When Ge2S3 [R-3m] is calculated with r²SCAN+rVV10, the density of states within about 0.2 eV of the Fermi energy is 0.296 states/eV per atom.

When BaCrF6 [R-3m] (-0.5% isotropic strain within the (0001) plane) is calculated with MACE-MPA-0 (machine-learned potential) (remark: without LO-TO splitting), the highest Γ-point phonon frequency is 551 1/cm.

We ran CHGNet 0.3.0 (machine-learned potential) on Nb2GaC MAX phase [P63/mmc] (+2.4% biaxial strain in the (10-10) plane) and found that its strain energy E_s is 5.268 meV/atom and its mean in-plane normal stress in the tension-positive convention is 2.605 GPa.

We ran HSE06 on HfCo2Si2 [I4/mmm] (remark: doubtful: it includes the strain energy of another functional's geometry) and found that its formation energy is -0.62 eV atom⁻¹.

When Nb2VRh [P4/mmm] (+4.5% isotropic strain within the (001) plane) is calculated with WC, the average volume per atom is 16.2 Å^3/atom.

We ran SevenNet-l3i5 (machine-learned potential) on BaNi2Si [Pmmn] (remark: without LO-TO splitting) and found that its highest Γ-point phonon frequency is 381 1/cm.

We ran r2SCAN on Zr2As [I4/mmm] (uniaxial strain ∥ [001]: -1%) and found that its density of states within about 0.2 eV of the Fermi energy is 0.574 states/eV per atom, its strain energy E_s is 1.183 meV/atom and its uniaxial stress σ (positive in tension) is -2.092 GPa.

When NiSn [P63/mmc] is calculated with r2SCAN, the average volume per atom is 17.0 Å^3/atom. Measurements on it find a volume of 18.18 Å³/atom (diffraction).

We ran PBEsol on lutetium tantalate [Cmc2_1] and found that its total (electronic + ionic) dielectric constant is 26.1. Measurements on LuTaO4 (M'-type fergusonite, P2/a, P2/c) find a static permittivity of 16.2 (ceramic, 300 K, infrared reflectivity fit).

When MgMnP [P4/nmm] is calculated with LDA (remark: doubtful: it includes the strain energy of another functional's geometry), the formation energy is -0.41 eV atom⁻¹.

When YAuAg [Cmcm] is calculated with vdW-DF-cx, the density of states within about 0.2 eV of the Fermi energy is 0.599 states/eV per atom.

When MgTl2SiS4 [I-42m] is calculated with PBEsol, the electron effective mass m* is 0.29 mₑ.

When W2GaC [R3m] is calculated with PBEsol, the softest optical mode frequency at q = 0 (negative if unstable) is 98.17 1/cm.

When Zr2Cu4Si3Ge [Amm2] is calculated with r2SCAN, the maximum phonon frequency at Γ (simulation cell) is 518.8 1/cm and the mixing energy relative to ZrCu2Si2 and ZrCu2Ge2 in the I4/mmm structure is 2.378 meV/atom.

We ran r2SCAN on Na2CaHfTe4 [P2/m] (-2.4% isotropic strain within the (001) plane) and found that its strain energy E_s is 8.175 meV/atom and its mean in-plane normal stress in the tension-positive convention is -1.838 GPa.

We ran SevenNet-l3i5 (machine-learned potential) on Sc5Co4Ni [P4/mmm] (uniaxial strain ∥ [100]: +1.6%) (remark: without LO-TO splitting) and found that its highest Γ-point phonon frequency is 293 1/cm.

When Ba4SiGeS4Se4 [Pm] is calculated with PBEsol, the total (electronic + ionic) dielectric constant is 12.4.

We ran MACE-MPA-0+D3(BJ) (machine-learned potential) on BaBiAsB2O7 [R3] and found that its maximum phonon frequency at Γ (simulation cell) is 1053 1/cm.

When V3CN2 [Amm2] is calculated with MACE-MPA-0 (machine-learned potential), the average volume per atom is 9.6 Å^3/atom.

We ran r2SCAN on ScIn2N3 [Imm2] and found that its average volume per atom is 15.3 Å^3/atom.

We ran PBEsol on HfPb2O6 [P-31m] (remark: without LO-TO splitting) and found that its highest Γ-point phonon frequency is 653 1/cm.

When AgCuC2 [C2/m] is calculated with PBEsol, the Hill-averaged Poisson ratio is 0.390, the longitudinal sound speed in the polycrystalline material is 5.424 km/s, the transverse elastic wave velocity in the polycrystal is 2.306 km/s and the Θ_D (elastic) is 345.5 K.

When GaAl2BSb4 [R3m] is calculated with SCAN+rVV10, the formation energy is 0.10 eV atom⁻¹.

When MgZnS2 [I-42d] is calculated with HISS (remark: without LO-TO splitting), the highest Γ-point phonon frequency is 360 1/cm.

When LaAgPdIn [R3m] is calculated with r2SCAN, the in-plane ρλ product is 10.65 10⁻¹⁶ Ω m² and the ρλ figure of merit for c-axis transport is 21.97 10⁻¹⁶ Ω m².

When Mn2FeSn [F-43m] is calculated with PET-OMat-S (machine-learned potential), the G_H is 54.08 GPa, the modulus of elasticity (Hill average) is 140.2 GPa, the single-crystal elastic constant C11 is 148.2 GPa, the single-crystal elastic constant C12 is 97.74 GPa, the single-crystal elastic constant C44 is 89.58 GPa and the Hill-averaged Poisson ratio is 0.296.

We ran r2SCAN on Ir7Cu [Fm-3m] (fixed Pt7Cu cell) and found that its room-temperature resistivity is 20.8 μΩ-cm.

We ran r2SCAN on RbAg2H3 [Immm] (fixed RbNa2H3 cell) and found that its calculated bandgap energy is 0.00 eV.

When Mn5Si [Cmmm] is calculated with PET-OMat-S (machine-learned potential), the average volume per atom is 11.0 Å^3/atom.

We ran PET-OMAD-S (machine-learned potential) on GeSi3O8 [Pmmm] and found that its B_0 is 269 GPa.

We ran r2SCAN on ZrAgSn [I4mm] (fixed ZrAgAl cell) and found that its mean nearest-neighbour distance is 2.861 angstrom and its ⟨d_NN⟩ (Sn site, 12-fold coordination) is 2.964 angstrom.

We ran optB88-vdW on In2Ga3P2As3 [Imm2] (-1% biaxial strain in the (001) plane) and found that its strain energy E_s is 1.468 meV/atom and its mean in-plane normal stress in the tension-positive convention is -0.940 GPa.